FeNi4Al (C2/m) by r²SCAN -> mean density of states in a window of roughly ±0.2 eV centred on E_F 0.685 states/eV per atom, spin polarization around the Fermi energy -41.63 %, highest spin magnetic moment among all atomic sites 3.004 μB
rhombohedral NaLiMn2Cl6 (R3, #146) by HSE (remark: doubtful: it includes the strain energy of another functional's geometry) -> heat of formation -1.7 eV atom⁻¹
MgLaIr2Ge2 (P-3m1), Ca substituting for La, 1 in 6 by HSE -> substitution energy E_sub 1.1 eV
tetragonal Ti2RuNiBi2 (I-42d, #122) by r²SCAN -> volume per atom 19 Å3/atom
(001)-oriented orthorhombic TiTa6W5 surface (Immm, #71), 6.8 Å slab by HSE -> mean density of states in a window of roughly ±0.2 eV centred on E_F 0.804 states/eV per atom
rhombohedral Ga7P2As4Sb (R3m, #160), Pb incorporated on the Ga sublattice (PbGa) (site 3 of 7), 1 of 21 replaced by GGA-PBEsol (remark: doubtful: it relaxed to a cell whose proportions differ from the given one's by over 8%) -> net magnetic moment of the simulation cell (spin only) 0.281 μB, highest spin magnetic moment among all atomic sites 0.035 μB
tetragonal Ba2Au3InGa4 (P-4m2, #115) by optPBE-vdW -> mean density of states in a window of roughly ±0.4 eV centred on E_F 0.518 states/eV per atom
cubic MgAg2Zn (Fm-3m, #225) by r²SCAN+rVV10+SOC -> mean density of states in a window of roughly ±0.4 eV centred on E_F 0.262 states/eV per atom
orthorhombic Pt5NiGe3 (Amm2, #38) by WC (remark: doubtful: it includes the strain energy of another functional's geometry) -> heat of formation -0.3 eV atom⁻¹
(001)-oriented monoclinic NaAsS2 surface (C2/c, #15), 8.2 Å slab by rev-vdW-DF2 -> theoretical minimum direct band gap 1.073 eV; vs lab value: bulk NaAsS2 (P21/c): band gap 2.23 eV
(001)-oriented orthorhombic YbAu3 surface (Pmmn, #59), 5.2 Å slab by MS-PBEl (remark: doubtful: it includes the strain energy of another functional's geometry) -> surface energy 0.6 J/m2
rhombohedral BeHgS2 (R3m, #160), Ga incorporated on the Hg sublattice (GaHg), 1 of 13 replaced by GGA-PBEsol -> theoretical width of the largest electronic gap close to E_F 0.861 eV, theoretical HOMO-LUMO gap 0.000 eV
rhombohedral CrAlF6 (R-3, #148) by PBEsol+DMFT -> largest long-lived d-shell local moment in the paramagnetic state 2.945 μB, highest instantaneous on-site magnetic moment of the d electrons 3.026 μB
monoclinic In2STe2 (Cm, #8), neutral In-site vacancy (VIn), 35-atom simulation cell by HSE (remark: doubtful: the cell, or its vacuum, may be too small for this result) -> avg. 1NN radial relaxation around the defect (+ outward, − inward) 1.683 Å, maximum host-atom displacement 1.994 Å
double perovskite Sr2GdNbO6, Y incorporated on the Sr sublattice (YSr), with 25% yttrium by r²SCAN -> theoretical HOMO-LUMO gap 0.000 eV
Zr2Ni2Si3 (P21/m), Ti substituting for Zr (9-fold site), 1 in 8 by HSE -> mean density of states in a window of roughly ±0.4 eV centred on E_F 0.318 states/eV per atom
tetragonal Sc4Co (I4/m, #87) by DFT-LDA (remark: without LO-TO splitting) -> highest-frequency Γ mode without LO–TO splitting 250 cm-1
monoclinic In3Ga2Te5 (C2/m, #12) by r²SCAN -> heat of formation -0.3 eV atom⁻¹
orthorhombic In3Ga2N5 (Imm2, #44), neutral In-site vacancy (VIn) (site 1 of 2), 30-atom simulation cell by HSE -> theoretical width of the largest electronic gap close to E_F 1.253 eV, theoretical HOMO-LUMO gap 1.253 eV, net magnetic moment of the simulation cell (spin only) 3 μB, highest spin magnetic moment among all atomic sites 0.734 μB
2H ε-GaSe, Au incorporated on the Se sublattice (AuSe) (site 2 of 2), 1 of 16 replaced by GGA-PBEsol (remark: doubtful: the moment doesn't fit the electron count, so bands are partly filled on this k-mesh) -> net magnetic moment of the simulation cell (spin only) 0.765 μB, highest spin magnetic moment among all atomic sites 0.152 μB
hexagonal Li6AsSb (P-6m2, #187) by HSE -> theoretical minimum direct band gap 2.248 eV
MgCd2Zn4S7 (Cm) by HSE -> theoretical width of the largest electronic gap close to E_F 2.931 eV, theoretical HOMO-LUMO gap 2.931 eV
(11-20)-oriented rhombohedral MgTi3O6 surface (R-3, #148), 7.7 Å slab by DFT-LDA (remark: doubtful: it includes the strain energy of another functional's geometry) -> surface energy 1.6 J/m2
rhombohedral Ti7Al6 (R-3m, #166), neutral Ti-on-Al antisite defect (TiAl), 52-atom simulation cell by BEEF-vdW -> mean density of states in a window of roughly ±0.4 eV centred on E_F 0.928 states/eV per atom
monoclinic TiWAl6 (C2/m, #12), neutral Al-site vacancy (VAl) (next to 8 Al, 3 Ti and 1 W), 24-atom simulation cell by rev-vdW-DF2 -> mean density of states in a window of roughly ±0.4 eV centred on E_F 0.405 states/eV per atom
(001)-oriented triclinic RbSbS2 surface (P-1, #2), 11.5 Å slab by HSE -> theoretical VBM–CBM gap 2.7 eV
V11Cr (Cmmm), (010) surface, 12.5 Å film by HSEsol -> E_vac − E_F 5.1 eV
(10-11)-oriented trigonal LaCu2P2 surface (P-3m1, #164), 12.1 Å slab by DFT-LDA -> E_vac − E_F 4.3 eV
SrAg2Te2 (P-3m1) by GGA-PBEsol -> volume per atom 28 Å3/atom
tetragonal SnGeSi4 (I-4m2, #119) by HSE -> electron effective mass m* 0.28 m_0
tetragonal WMo5Al2 (P-4m2, #115), neutral Mo-site vacancy (VMo) (site 1 of 2), 32-atom cell, chemical potentials of the pure elements by r²SCAN -> formation enthalpy 3.6 eV
Ti2Mn2Ir2AlGe (P-4m2), neutral Ge vacancy, 32-atom cell, from the pure elements by r²SCAN -> formation enthalpy 1.9 eV